At the r²SCAN level, Ga2In2AsSb3 (Pmm2, orthorhombic) shows a first-shell Ga bond distance (max.) of 2.667 angstrom. At the HSE level, IrMnTiHf (P4mm, tetragonal) shows a single-crystal elastic constant C33 of 423.4 GPa, a single-crystal elastic constant C44 of 111.7 GPa, a Poisson's ratio νH in the Hill approximation of 0.253, a polycrystalline longitudinal elastic wave velocity vl of 5.424 km/s, a polycrystalline transverse sound velocity of 3.117 km/s and a θD from elastic constants of 417.1 K. According to SevenNet-0 (machine-learned potential), HgMg3O4 (P-6m2, hexagonal) has a single-crystal elastic constant C44 of 51.13 GPa and a Poisson's ratio νH in the Hill approximation of 0.380. According to SCAN, Sc2AlN3 (P-3m1) (-1.5% biaxial strain in the (0001) plane, other dimensions held) has a strain energy per atom of 9.464 meV/atom and a mean biaxial stress (tension positive) of -9.761 GPa. According to SOGGA, Ag2ZnSnTe4 (I-4) (+0.75% biaxial strain in the (001) plane) has a lowest optical phonon frequency at Γ (imaginary shown as negative) of 27.91 cm^-1. According to HSE, AuPdZr4 (I422, tetragonal) has a lowest optical phonon frequency at Γ (imaginary shown as negative) of 101.3 cm^-1. According to GGA-PBEsol, SnIn3 (I4/mmm, tetragonal) has an intraband plasma frequency ωp (isotropic average) of 9.658 eV, an intraband plasma energy for polarisation parallel to the basal plane of 9.425 eV, a Drude plasma energy ħω_p along the c axis of 10.11 eV, a directionally averaged resistivity–mean free path product of 7.520 10⁻¹⁶ Ω m², an ab-plane ρ × λ of 7.779 10⁻¹⁶ Ω m² and a ρλ product along [001] of 7.050 10⁻¹⁶ Ω m². According to GGA-PBEsol, α-WB has a formation energy per atom of -0.43 eV per atom. Measurements on it find a formation enthalpy of -66.1 kJ/mol, or -0.343 eV/atom (tetragonal, 298 K). According to HSE, Hg3Cd2Se5 (R3m, rhombohedral) has a volume per atom of 29.3 Å³/atom. At the AM05 level, ZnP2 (Pna2_1, orthorhombic) shows a theoretical direct band gap of 1.794 eV. In the lab, ZnP2 (P41212) shows a smallest direct gap of 2.46 eV (optical spectra). At the r²SCAN level, Cu2GeSe3 (Imm2) (on the lattice of Cu2GeS3) shows a theoretical band gap Eg of 0.00 eV. In experiments on unstrained Cu2GeSe3 (diamond type), the band gap is 0.8 eV. At the PET-OMAD-S+D3(BJ) (machine-learned potential) level, Cs2LiAlCl6 (Fm-3m) (+0.75% biaxial strain in the (111) plane) shows a strain energy per atom of 0.534 meV/atom and a mean biaxial stress (tension positive) of 0.474 GPa.